Within LDA, a sheet of ordered BiSbSe<sub>0.5</sub>Te<sub>2.5</sub> (P2/m, no. 10) (2 layers) is found to have an IP of 4.96 eV. Within PBE, the (10-10) surface of CsInI2 (P-3m1) (4.5 Å film) is found to have an IP of 5.08 eV. In experiments on InP (phase not stated), the ionisation energy is 5.69 eV (photothreshold). a (10-10)-oriented WZ InP surface (14.6 Å film) was studied in PBEsol+D3(BJ), where its IP equals 5.17 eV. A sheet of ordered InSe<sub>0.5</sub>S<sub>0.5</sub> (P-3m1, no. 164) (1 layer) was studied in PBE+D3 (remark: doubtful), where its IP equals 6.06 eV. Within PBE0@PBE, a (110)-oriented rock-salt MgTe surface (16.7 Å film) is found to have an IP of 5.59 eV. Within HSE06@PBE, a sheet of W2MoS3Se3 (Cm) (2 layers) (remark: doubtful) is found to have an IP of 5.46 eV. a (10-11)-oriented GaAlO<sub>3</sub> surface (R-3, no. 148) (16.1 Å film) was studied in HSE06@PBE, where its IP equals 8.41 eV. a (11-20)-oriented ordered ZnSe<sub>0.2</sub>Te<sub>0.8</sub> surface (R3m, no. 160) (8.5 Å film) was studied in PBEsol, where its IP equals 5.27 eV. a (100)-oriented polar orthorhombic ZrO<sub>2</sub> surface (8.0 Å film) was studied in HSE06@PBE, where its IP equals 8.37 eV. The (100) surface of Ga3NAs2 (Imm2) (3.7 Å film) was studied in PW91, where its IP equals 5.37 eV. In the lab, SiO2 (amorphous) shows an ionisation energy of 9.4 eV. a (110)-oriented SiO<sub>2</sub> surface (C222<sub>1</sub>, no. 20) (4.3 Å film) was studied in HSE06@PBE, where its IP equals 9.74 eV. Within PBEsol, a (100)-oriented Cd<sub>2</sub>ZnTe<sub>3</sub> surface (I-4m2, no. 119) (6.7 Å film) is found to have an IP of 5.19 eV. The (11-20) surface of Hg2SSe (P3m1) (4.3 Å film) was studied in RPBE, where its IP equals 5.33 eV. Within PBEsol, a (001)-oriented scheelite HfGeO<sub>4</sub> surface (10.6 Å film) is found to have an IP of 7.57 eV. In experiments on TiO2 (P42/mnm), the ionisation energy is 8.2 eV ((110) face). Within PBE, the (100) surface of rutile TiO2 (P42/mnm) (9.2 Å film) is found to have an IP of 7.66 eV. A sheet of SnF<sub>4</sub> (I4/mmm, no. 139) (1 layer) was studied in HSE06@PBE, where its IP equals 12.55 eV. a (10-10)-oriented w-BN surface (8.8 Å film) was studied in WC, where its IP equals 6.39 eV. Experimentally, HgSe (F-43m) has an ionisation energy of 5.8 eV (photoelectric threshold). The (110) surface of zinc-blende HgSe (F-43m) (19.9 Å film) was studied in PBE+D3(BJ), where its IP equals 5.24 eV. A (110) film of MgO (about 10 Å thick, with Ni for the outermost Mg) was studied in r²SCAN, where its IP equals 5.42 eV. When ZnO (P63mc) is measured, the ionisation energy is 7.4 eV. The (001) surface of rock-salt ZnO (Fm-3m) (17.1 Å film) was studied in PBE, where its IP equals 5.08 eV. A (001) film of SrTe (about 13 Å thick, with Sn for the outermost Sr) was studied in PW91, where its IP equals 4.48 eV. In experiments on the (111) surface of Cu2O (Pn-3m), the ionisation energy is 5.78 eV ((111) face, 90 K, 6 eV laser photoemission). A (111) slab of cuprite (Cu<sub>2</sub>O) (7.5 Å film) was studied in HSE06, where its IP equals 5.79 eV. Measurements on GaN (P63mc) find an ionisation energy of 7.5 eV (p-type; sum of electron affinity and band gap). a (10-10)-oriented wurtzite GaN surface (5.5 Å film) was studied in PBEsol, where its IP equals 5.79 eV. Within LDA, a sheet of GeTiO3 (R-3) (1 layer) is found to have an IP of 5.93 eV.